Calculated properties

hexagonal ordered Hf$_{0.5}$Zr$_{0.5}$N (P-6m2); PBEsol+SOC; DOS within ~0.2 eV of E$_F$ 0.270 states/eV per atom
Na4TeO5 (P-1), -2.4% biaxial strain in the (100) plane; PBE0@PBE; calculated min. direct gap 4.626 eV
SnSiO4 (Pmmm), at 10 GPa; r2SCAN; atomic volume 9.7 Å3/atom
tetragonal ordered Mg$_{0.5}$Zn$_{0.5}$O (P4/mmm); GW (G0W0 from PBE); calculated E$_{gap}$ 3.07 eV [measured: Mg0.5Zn0.5O (alloy, P63mc): band gap 4.5 eV (film)]
rhombohedral CaPbF$_4$ (R-3m); PBE; lowest zone-center optical phonon frequency (negative if imaginary) 80.27 cm-1
hexagonal TlSe (P6$_3$/mmc), started as wurtzite; LDA; atomic volume 30.8 Å3/atom [measured: TlSe (I4/mcm): volume 28.02 Å³/atom (diffraction)]
tetragonal Sr$_2$TiNbSe$_6$ (P4/mmm); PBE (remark: doubtful); DOS within ~0.2 eV of E$_F$ 0.395 states/eV per atom
rhombohedral ordered Ge$_{0.25}$Si$_{0.75}$ (R3m); LDA; atomic volume 20.1 Å3/atom
orthorhombic GeZr$_2$O$_6$ (C222); MACE-MPA-0 (machine-learned potential); lowest zone-center optical phonon frequency (negative if imaginary) -37.70 cm-1
CdI2-type SnSe$_2$, +1.5% uniaxial strain along [1-100], other dimensions held; r2SCAN+rVV10; E$_{strained}$ − E$_{unstrained}$ 1.921 meV per atom; σ$_{uniaxial}$ (tensile > 0) 1.615 GPa
Cd2SnSiO6 (R3), -3.6% biaxial strain in the (10-10) plane; PET-OMat-S (machine-learned potential); E$_{strained}$ − E$_{unstrained}$ 23.56 meV per atom; mean in-plane stress (negative in compression) -8.922 GPa
AuInSn2 (P-3m1); PET-MAD-S 1.6 (machine-learned potential); shear modulus (VRH average) 14.04 GPa; Hill Young's modulus E$_H$ 38.14 GPa; elastic tensor component C$_{11}$ 76.62 GPa; elastic tensor component C$_{12}$ 45.61 GPa; elastic tensor component C$_{13}$ 33.32 GPa; elastic tensor component C$_{33}$ 46.65 GPa
hexagonal Lu$_5$Co$_{19}$B$_6$ (P6/mmm); PBE; atomic volume 11.7 Å3/atom
trigonal ordered Sn$_{0.5}$Ge$_{0.5}$Pb$_2$ (P3m1), at 1 GPa; MACE-MPA-0 (machine-learned potential); atomic volume 36.6 Å3/atom
tetragonal Ti$_4$H$_5$ (P-42m), -1.5% biaxial strain in the (001) plane; CHGNet 0.3.0 (machine-learned potential); atomic volume 9.0 Å3/atom
trigonal Al$_3$P$_2$As (P3m1); LDA; compression modulus 84 GPa
hexagonal CuSe, started as P63/mmc; PBE+D3(BJ); DOS within ~0.4 eV of E$_F$ 0.337 states/eV per atom
rhombohedral ordered GeS$_{0.5}$Se$_{0.5}$ (R-3m); PBE (remark: without LO-TO splitting); highest-frequency Γ mode without LO–TO splitting 191 cm-1
monoclinic ordered NiSi$_{0.25}$Ge$_{0.75}$ (Pm), -1.6% biaxial strain in the (100) plane; PET-OMAD-S (machine-learned potential); atomic volume 12.6 Å3/atom
VTe$_2$, two-dimensional (2D) nanosheet; HSE06; maximum atom-resolved spin moment 1.399 μ_B
trigonal Se (P3$_1$21); PBE+D3(BJ); lowest zone-center optical phonon frequency (negative if imaginary) 130.0 cm-1
trigonal VSnS$_2$Se$_2$ (P3m1), +0.8% biaxial strain in the (0001) plane; r2SCAN+D3(BJ); atomic volume 22.2 Å3/atom
orthorhombic perovskite SrSnO$_3$ (Pnma); PBE0; calculated E$_{gap}$ 4.23 eV [measured: optical gap 4.1 eV (roughly, an indirect gap, at an unstated temperature)]
In6PAs5 (Pm); LAK; calculated min. direct gap 0.684 eV